Computed values

LDA run on BaPbHf2O6 (space group Amm2) finished: minimum optical phonon frequency ω_min at the Γ point (imaginary modes negative) = -33.17 cm⁻¹
PET-OMat-S+D3(BJ) (machine-learned potential) run on ordered Sn0.5Si0.5S0.5Se1.5, sheet finished: minimum optical phonon frequency ω_min at the Γ point (imaginary modes negative) = 85.49 cm⁻¹
PET-OMat-S (machine-learned potential) run on AuAgSn2 (space group Pmma) finished: minimum optical phonon frequency ω_min at the Γ point (imaginary modes negative) = 18.46 cm⁻¹
r²SCAN run on CaGaGeH (space group P3m1) finished: minimum optical phonon frequency ω_min at the Γ point (imaginary modes negative) = 144.2 cm⁻¹
PBEsol+D3(BJ) run on rock-salt SrS (space group Fm-3m), +3% uniaxial strain along [001], other dimensions held finished: minimum optical phonon frequency ω_min at the Γ point (imaginary modes negative) = 155.5 cm⁻¹
GGA-PBEsol run on 2H delafossite copper indium oxide finished: minimum optical phonon frequency ω_min at the Γ point (imaginary modes negative) = 35.63 cm⁻¹
GGA-PBE run on ordered W0.5Mo0.5O2 (space group Cmmm), +0.75% uniaxial deformation along [010] finished: minimum optical phonon frequency ω_min at the Γ point (imaginary modes negative) = 147.7 cm⁻¹
PET-MAD-S 1.6 (machine-learned potential) run on AgInAsCl (space group P3m1), under biaxial strain of +2% in the (0001) plane, other dimensions fixed finished: minimum optical phonon frequency ω_min at the Γ point (imaginary modes negative) = 22.78 cm⁻¹
MACE-MPA-0 (machine-learned potential) run on In2Al4N3As3 (space group Cm) finished: minimum optical phonon frequency ω_min at the Γ point (imaginary modes negative) = 65.94 cm⁻¹
SevenNet-l3i5 (machine-learned potential) run on rutile-type cobalt fluoride, under biaxial strain of +1.6% in the (001) plane, other dimensions fixed finished: minimum optical phonon frequency ω_min at the Γ point (imaginary modes negative) = 78.53 cm⁻¹
Stillinger-Weber (force field) run on HgS (mercury sulfide) (space group P63mc), (0001) plane strained biaxially by +0.75% finished: minimum optical phonon frequency ω_min at the Γ point (imaginary modes negative) = 38.11 cm⁻¹
PET-MAD-S 1.6 (machine-learned potential) run on KAgGeS3 (space group P21) finished: minimum optical phonon frequency ω_min at the Γ point (imaginary modes negative) = 27.06 cm⁻¹
r2SCAN+D3(BJ) run on AuGa2 (space group Fm-3m) finished: minimum optical phonon frequency ω_min at the Γ point (imaginary modes negative) = 147.9 cm⁻¹
PBEsol+D3(BJ) run on AlBP2 (space group P-4m2) finished: minimum optical phonon frequency ω_min at the Γ point (imaginary modes negative) = 173.5 cm⁻¹
LDA run on zinc-blende ZnS (space group F-43m), under biaxial strain of -3.6% in the (001) plane, other dimensions fixed finished: minimum optical phonon frequency ω_min at the Γ point (imaginary modes negative) = 331.0 cm⁻¹
GGA-PBE run on SbInSe2Te, sheet finished: minimum optical phonon frequency ω_min at the Γ point (imaginary modes negative) = 16.96 cm⁻¹
MACE-MPA-0 (machine-learned potential) run on IrPt3Si4 (space group I4mm) finished: minimum optical phonon frequency ω_min at the Γ point (imaginary modes negative) = 67.09 cm⁻¹
PET-MAD-S 1.6 (machine-learned potential) run on GaAlNAs (space group P3m1) finished: minimum optical phonon frequency ω_min at the Γ point (imaginary modes negative) = 128.4 cm⁻¹
r²SCAN run on MgLi2 (space group Fd-3m), +2% biaxial strain in the (001) plane finished: minimum optical phonon frequency ω_min at the Γ point (imaginary modes negative) = -34.57 cm⁻¹
MEAM (force field) run on L12 PdCu3, under biaxial strain of +2% in the (001) plane, other dimensions fixed finished: minimum optical phonon frequency ω_min at the Γ point (imaginary modes negative) = 109.6 cm⁻¹
GGA-PBEsol run on Ba2TiSbS6 (space group P-3m1) finished: minimum optical phonon frequency ω_min at the Γ point (imaginary modes negative) = -50.03 cm⁻¹
SevenNet-0 (machine-learned potential) run on TaSTe (space group F-43m), on the lattice of ReSTe finished: minimum optical phonon frequency ω_min at the Γ point (imaginary modes negative) = 45.65 cm⁻¹
vdW-DF-C09 run on TaNbN2 (space group P-6m2) finished: minimum optical phonon frequency ω_min at the Γ point (imaginary modes negative) = 151.9 cm⁻¹
rev-vdW-DF2 run on NiO (nickel(II) oxide) (space group P4/nmm) finished: minimum optical phonon frequency ω_min at the Γ point (imaginary modes negative) = 170.1 cm⁻¹
MACE-MPA-0+D3(BJ) (machine-learned potential) run on ZrSSe (space group P3m1), keeping the SnSSe lattice finished: minimum optical phonon frequency ω_min at the Γ point (imaginary modes negative) = 124.9 cm⁻¹
PET-OMat-S (machine-learned potential) run on Ti2PtCo (space group P4/mmm) finished: minimum optical phonon frequency ω_min at the Γ point (imaginary modes negative) = 113.3 cm⁻¹
PET-OMat-S (machine-learned potential) run on Ba2ScSbS6 (space group Fm-3m) finished: minimum optical phonon frequency ω_min at the Γ point (imaginary modes negative) = -101.6 cm⁻¹
GGA-PBE run on cubic double perovskite Sr2AlSbO6 finished: minimum optical phonon frequency ω_min at the Γ point (imaginary modes negative) = -90.17 cm⁻¹, ⟨ε_∞⟩ = 4.000, direction-averaged n(0) = 2.000, extraordinary minus ordinary refractive index = 0.000
r²SCAN run on h-scandium nitride finished: minimum optical phonon frequency ω_min at the Γ point (imaginary modes negative) = 260.9 cm⁻¹, ⟨ε_∞⟩ = 6.968, direction-averaged n(0) = 2.640; vs observed: ScN (Fm-3m): electronic permittivity 8.3 (film, spectroscopic ellipsometry), refractive index 2.46
GFN1-xTB (tight binding) run on Al6P2As3Sb (space group Cm) finished: minimum optical phonon frequency ω_min at the Γ point (imaginary modes negative) = 46.60 cm⁻¹
GGA-PBEsol run on Sr2AsF (space group P4/mmm), (001) plane strained biaxially by -3% finished: minimum optical phonon frequency ω_min at the Γ point (imaginary modes negative) = -26.05 cm⁻¹
PET-OMAD-S+D3(BJ) (machine-learned potential) run on NaCaP (space group P-62m) finished: minimum optical phonon frequency ω_min at the Γ point (imaginary modes negative) = 142.7 cm⁻¹